Simulation summary

Calculations on L12 Ni3Ge (pressurized to 8 GPa) with SevenNet-0 (machine-learned potential) yield a mean atomic volume of 10.9 Å^3/atom. With DFT (PBEsol), we obtain for zinc-blende beryllium selenide (uniaxial [110] strain of -1.2%) a mean atomic volume of 16.7 Å^3/atom. With PET-OMAD-S (machine-learned potential), we obtain for alpha-MoB2 (P6/mmm) a mean atomic volume of 8.6 Å^3/atom. Measurements on it find a volume of 8.14 Å³/atom (diffraction). Calculations on beta-moly disilicide (P6422, No. 181) with DFT (PBEsol) yield a mean atomic volume of 13.2 Å^3/atom. When MoSi2 (I4/mmm) is measured, the volume is 13.42 Å³/atom (diffraction). Calculations on zirconium oxide (ZrO2) (P42/nmc, No. 137) (pressurized to 5 GPa) with DFT-LDA yield a mean atomic volume of 10.6 Å^3/atom. In experiments on ZrO2 (P42/nmc) at ambient pressure, the volume is 11.16 Å³/atom (diffraction). Calculations on niobium(IV) carbide (NbC) (P63/mmc, No. 194) with DFT-LDA yield a mean atomic volume of 11.0 Å^3/atom. Measurements on NbC (Fm-3m) find a volume of 11.16 Å³/atom (diffraction). With DFT (PBE), we obtain for B2 IrAl (biaxial ε∥ = -0.5%, (001) plane) a mean atomic volume of 13.7 Å^3/atom. Calculations on zinc-blende CdS (F-43m) (+2.4% biaxial strain in the (001) plane) with PBEsol+D3 yield a mean atomic volume of 24.5 Å^3/atom. In experiments on unstrained CdS (F-43m), the volume is 24.81 Å³/atom (diffraction).